formula & symmetry & functional & volume [Å³ per atom] & experimental value \\
\hline
fcc indium metal & - & SevenNet-0 (machine-learned potential) & 27.7 & In (I4/mmm): volume 25.49 Å³/atom (diffraction) \\
orthorhombic SnSi$_2$Ge$_3$ & Pmn2$_1$ & DFT-PBEsol & 23.5 & - \\
rhombohedral Li$_3$SbSe$_3$ & R-3 & PET-OMat-S (machine-learned potential) & 23.4 & - \\
hcp lanthanum metal & - & MACE-MPA-0 (machine-learned potential) & 37.4 & La (Fm-3m): volume 37.30 Å³/atom (diffraction) \\
monoclinic ScInGa$_2$O$_6$ & Cm & DFT-PBEsol & 12.1 & - \\
hexagonal CuZn$_3$ & P6$_3$/mmc & DFT-PBE & 13.7 & - \\
monoclinic zirconium oxide & P2$_1$/c & rigid-ion Morse (force field) & 11.8 & volume 11.88 Å³/atom (diffraction) \\
trigonal Ba$_2$Sr$_3$Ta$_2$Nb$_2$O$_{15}$ & P3m1 & SevenNet-l3i5+D3(BJ) (machine-learned potential) & 14.0 & - \\